- orthorhombic Zn₂NiIr₂Zr₃Mg (#38): HSE06 average volume per atom 17.0 Å^3/atom
- In4Al3As4P3 (R3m): PET-OMAD-S (machine-learned potential) average volume per atom 24.7 Å^3/atom
- CdSiO3 (Pnma): PBEsol average volume per atom 9.2 Å^3/atom [measured: CdSiO3 (P21/c): volume = 12.62 Å³/atom (293 K, diffraction)]
- cubic BiTlCs₂Cl₆ (#225): revM06 average volume per atom 37.4 Å^3/atom